Calculations on SrGeOS2 (space group P212121) with HSE yield a computed bandgap energy of 4.39 eV. In the lab, SrGeOS2 (P212121) shows a band gap of 3.9 eV (298 K, UV-vis diffuse reflectance). With r²SCAN, we obtain for Cu<sub>4</sub>Ir<sub>2</sub>Ho<sub>3</sub>Si<sub>6</sub> (space group I4/mmm, tetragonal) (remark: 4f moments left out) a net spin moment of 0.00 Bohr magnetons per atom. With r²SCAN, we obtain for AuCu<sub>2</sub>LaBa<sub>2</sub>O<sub>7</sub> (space group Pmmm, orthorhombic) a formation energy of -1.96 eV atom⁻¹. Calculations on Bi<sub>2</sub>FeGd<sub>6</sub> (space group P-62m, hexagonal) with r²SCAN yield a largest atomic magnetic moment of 7.52 μB, a μ<sub>0M</sub> of 2.05 T and a Fermi-level spin polarization magnitude of 44 %. With r²SCAN+U, we obtain for CrBrCl (space group I4<sub>1</sub>md, tetragonal) a computed bandgap energy of 1.80 eV. Calculations on TaLaO<sub>4</sub> (space group I4<sub>1</sub>/a, tetragonal) with GGA-PBE yield a formation energy of -3.23 eV atom⁻¹. With r²SCAN+rVV10, we obtain for SnLi<sub>2</sub>F<sub>6</sub> (space group R-3, rhombohedral) a net spin moment of 0.00 Bohr magnetons per atom. With GGA-PBE, we obtain for ReMnB (space group Pnma) a K<sub>0</sub> of 319 GPa. With r²SCAN, we obtain for FeRb<sub>3</sub>O<sub>3</sub> (space group C2/m, monoclinic) a computed E<sub>g</sub> (direct) of 2.12 eV. With HSE, we obtain for CsF (space group F-43m, cubic) a computed E<sub>g</sub> (direct) of 6.88 eV. Calculations on TaHfAs (space group Pnma, orthorhombic) with r²SCAN yield an atomic volume of 17.8 Å³/atom. With HSE, we obtain for ScZn<sub>3</sub>N<sub>3</sub> (space group P6<sub>3</sub>/mmc, hexagonal) a net spin moment of 0.00 Bohr magnetons per atom.